Calculated properties

At the r2SCAN level, monoclinic Li2CuO2 (lithium cuprate) [C2/c] shows a volume of 8.7 Å3/atom. Experimentally, Li2CuO2 (Immm) has a volume of 9.85 Å³/atom (diffraction). According to r2SCAN+rVV10, Sb2AsSe2 [C2/m] has a volume of 27.0 Å3/atom. At the HSE06 level, rhombohedral KBi2FeO6 [R3] shows a volume of 13.5 Å3/atom. According to r2SCAN+rVV10, tetragonal CsVOF3 [P4bm] has a volume of 15.8 Å3/atom. In experiments on CsVOF3 (Pbam), the volume is 17.16 Å³/atom (150 K, diffraction). According to r2SCAN, ZnCr2O2Cl4 [Cm] has a volume of 20.4 Å3/atom. At the r2SCAN level, rhombohedral SrSnF6 [R-3] shows a volume of 19.9 Å3/atom. According to r2SCAN, orthorhombic Ti3Pt4Sb4 [Amm2] has a volume of 21.3 Å3/atom. At the r2SCAN level, tetragonal PbYVWO8 [I-4] shows a volume of 13.2 Å3/atom.